rev-vdW-DF2 predicts that orthorhombic KCN (space group Pmmn) has a unit cell dimension a of 4.156 Å, a unit cell dimension b of 6.063 Å and a c lattice constant of 5.296 Å. Experiment gives it a = 4.192 Å (5 K, neutron powder diffraction, on the paper's own axes). AM05 gives AlN (space group F-43m) a unit cell dimension a of 4.379 Å. When it is measured, a = 4.38 Å (zincblende). PBE predicts that Cd4As2I3 (space group Pa-3) has a unit cell dimension a of 13.293 Å. When Cd4As2I3 (Pa-3) is measured, a = 12.993 Å (diffraction). rVV10 gives B2 IrAl (space group Pm-3m) a unit cell dimension a of 3.037 Å. In the lab, it shows a = 2.988 Å (B2, Ir-rich, nominal 49 at.% Al, ingot alloy, XRD). vdW-DF3-opt2 gives UB4 (uranium boride) (space group P4/mbm) a unit cell dimension a of 7.003 Å and a c lattice constant of 3.936 Å. In experiments on it, a = 7.08, c = 3.98 Å (D1e). optB86b-vdW gives intermetallic ThRh3 (space group Pm-3m) a unit cell dimension a of 4.102 Å. Measurements on it find a = 4.139 Å (diffraction). RPBE predicts that Ba3Er2P4S16 (space group Pbcn) has a unit cell dimension a of 19.952 Å, a unit cell dimension b of 10.638 Å and a c lattice constant of 12.999 Å. As measured, it has a = 19.078, b = 10.241, c = 12.568 Å (293 K, diffraction, on the paper's own axes). PBEsol gives VOCl (space group Pmmn) a unit cell dimension a of 3.155 Å and a c lattice constant of 7.983 Å. In the lab, VOCl (Pmmn) shows a = 3.78, b = 3.3, c = 7.91 Å (orthorhombic layered oxyhalide (FeOCl type), on the paper's own axes).